According to PET-OMat-S (machine-learned potential), PdPtSi2 [Pmn21] (biaxial ε_∥ = -2%, (001) plane) has a volume of 14.9 Å³ per atom.
According to SevenNet-l3i5 (machine-learned potential), AlGaIn2As4 [P-4m2] (lattice parameters set to In2GaAlSb4 values) (remark: without LO-TO splitting) has a top optical phonon of 266 cm⁻¹.
At the RPBE+D3 level, SnSiO4 [P21] (P = 3 GPa) shows a hole mass (harmonic mean over directions) of 4.438 m_e.
At the DFT (PBE) level, rubidium tin bromide (RbSnBr3) [Pm-3m] (biaxial ε_∥ = +0.5%, (111) plane) shows a lattice constant a of 5.886 Å, a density of 3.615 g/cm³, a mean distance to the nearest neighbour of 3.183 Å, a shortest distance from Rb to its first shell of neighbours of 4.146 Å, a longest distance from Rb to its first shell of neighbours of 4.178 Å and a strain normal to the (111) plane of -0.670 %.
At the DFT (PBEsol) level, Sn3P2 [Pn-3m] shows a density of states within about 0.2 eV of the Fermi level of 0.337 states/eV per atom.
According to DFT (PBEsol), cubic BaZrO3 [Pm-3m] (-2.4% uniaxial strain along [110], other dimensions held) has a mean electronic relative permittivity of 4.948. In experiments on unstrained BaZrO3 (Pm-3m), the electronic permittivity is 4.
According to PET-OMat-S (machine-learned potential), SiGe [P-6m2] (-0.8% uniaxial strain along [11-20]) (remark: without LO-TO splitting) has a top optical phonon of 479 cm⁻¹. In the lab, Si0.5Ge0.5 (diamond-type random alloy, Fd-3m) shows a highest zone-centre phonon of 490 cm⁻¹ (film, 300 K, Raman scattering).
At the AM05 level, Rb2HgF4 [I4/mmm] (at 2 GPa) shows a computed band gap of 2.10 eV.
At the DFT (PBEsol) level, InScY2N4 [P2/m] shows a bulk modulus of 180 GPa.
According to DFT (PBE), TiAlSnLaO6 [F-43m] (uniaxial [111] strain of +1%) (remark: doubtful: the cell's symmetry or starting geometry may have kept it from a lower structure) has a mean electron mass of 1.46 electron masses.
According to r2SCAN meta-GGA, W3CrC2N2 [Fmm2] (biaxial ε_∥ = -1.2%, (001) plane) has a volume of 9.6 Å³ per atom.
According to DFT (PBE), W2VNbS4Se4 [P-6m2] has a density of states within about 0.4 eV of the Fermi level of 0.391 states/eV per atom, a spin polarisation near the Fermi level of -16.37 % and a largest spin moment on one atom of 0.977 μB.
At the PET-OMat-S (machine-learned potential) level, FeMnBa2O6 [P4/mmm] shows a volume of 13.0 Å³ per atom.
At the DFT (PBE) level, Co3Cu3Cd2N2 [P-4m2] (+2.4% biaxial strain in the (001) plane, other dimensions held) shows a mean distance to the nearest neighbour of 2.130 Å, a shortest distance from Co to its first shell of neighbours of 1.900 Å and a longest distance from Co to its first shell of neighbours of 1.996 Å.
At the MACE-MPA-0 (machine-learned potential) level, GaInTe3 [P63/mmc] shows a volume of 32.7 Å³ per atom.
According to DFT-LDA, Ag [Im-3m] has a volume of 16.1 Å³ per atom. In the lab, Ag (Fm-3m) shows a volume of 17.05 Å³/atom (293 K, diffraction).